Q: What does DFT (PBEsol) give for Sc3Hf3MnTe2 [P-62m]?
A: The volume per atom is 20.5 Å3/atom.

Task: estimate the DFT (r2SCAN) result for Hf₃Ir₂CuAl₃ [P6̄2m, hexagonal].
Answer: volume per atom 16.7 Å3/atom

Task: estimate the hybrid DFT (HSE06) result for Zr₆RuSi₂ [P6̄2m, hexagonal].
Answer: volume per atom 19.5 Å3/atom

Task: estimate the PET-OMAD-S (machine-learned potential) result for Hf₂TiMoC₂N₂ [C2, monoclinic].
Answer: volume per atom 10.8 Å3/atom

Q: What does DFT (r2SCAN) give for NdTlS₂ [R3̄m, rhombohedral]?
A: The volume per atom is 27.9 Å3/atom.

Task: estimate the DFT (PBEsol) result for BaSrGeS₄ [P2₁/m, monoclinic].
Answer: volume per atom 25.7 Å3/atom

Q: What does DFT (r2SCAN) give for Ni4AgAuSn8 [C2/m]?
A: The volume per atom is 19.8 Å3/atom.

Q: What does DFT (r2SCAN) give for La₂NiSb [Pnma, orthorhombic]?
A: The volume per atom is 27.9 Å3/atom.

Task: estimate the DFT (r2SCAN) result for Ba₄As₂Se [Fd3̄m, cubic].
Answer: volume per atom 45.9 Å3/atom

Task: estimate the PET-OMat-S (machine-learned potential) result for Sc₄SbTe₄ [C2/m, monoclinic].
Answer: volume per atom 28.1 Å3/atom

Task: estimate the hybrid DFT (HSE06) result for KZrF₅ [Immm, orthorhombic].
Answer: volume per atom 20.6 Å3/atom
Experiment gives KZrF5 (P-1) a volume of 13.64 Å³/atom (293 K, diffraction).

Task: estimate the EAM (force field) result for TiCo3 [I4/mmm].
Answer: volume per atom 12.6 Å3/atom
When TiCo3 (Pm-3m) is measured, the volume is 11.38 Å³/atom (diffraction).